DFT results

[HSE] InCu3BaS4 (Ama2): calculated widest gap in the density of states around EF = 2.032 eV, calculated E_LUMO − E_HOMO = 2.032 eV [experimental value: band gap 2.02 eV (UV-vis diffuse reflectance)]
[HSE] ordered MgSe0.5Te0.5 (R3m), neutral V_Te, 52 atoms/cell: calculated widest gap in the density of states around EF = 2.070 eV, calculated E_LUMO − E_HOMO = 2.070 eV
[HSE] monoclinic ZnAs2, Al_Zn (site 1 of 2), 1 of 16 replaced: calculated widest gap in the density of states around EF = 0.884 eV, calculated E_LUMO − E_HOMO = 0.000 eV [experimental value: undoped ZnAs2 (monoclinic, P21/c): band gap 1.05 eV (exciton optical spectroscopy)]
[DD-RSH-CAM] LaCsSTe (R3m), Lu_La, 1 of 13 replaced: calculated widest gap in the density of states around EF = 2.847 eV, calculated E_LUMO − E_HOMO = 2.847 eV